| compound | symmetry | system | method | result | experiment |
|---|---|---|---|---|---|
| Al1 Hg3 La1 | I4mm, tetragonal | +1% (001) biaxial strain, out-of-plane dimension fixed | HSEsol | density of states N(E) averaged over approximately EF ± 0.2 eV 0.331 states/eV per atom | - |
| yuanjiangite (AuSn) | - | - | r2SCAN meta-GGA | cell parameter a 4.354 Å; c-axis length 5.601 Å; calculated density 11.40 g/cm³; mean nearest-neighbour distance 2.839 Å; average distance from Au to its 8 nearest neighbors 2.858 Å | a = 4.314, c = 5.512 Å (NiAs type), density = 11700 kg/m³ (δ) |
| L21 YCu₂In | - | - | r2SCAN meta-GGA | volume 18 Å3/atom | volume = 17.98 Å³/atom (diffraction) |
| MgHg3O4 | I4/mmm | - | r2SCAN meta-GGA | calculated density 10.54 g/cm³; mean nearest-neighbour distance 2.213 Å; cell parameter a 4.561 Å; average nearest-neighbor distance at the 6-coordinate Hg site 2.483 Å | - |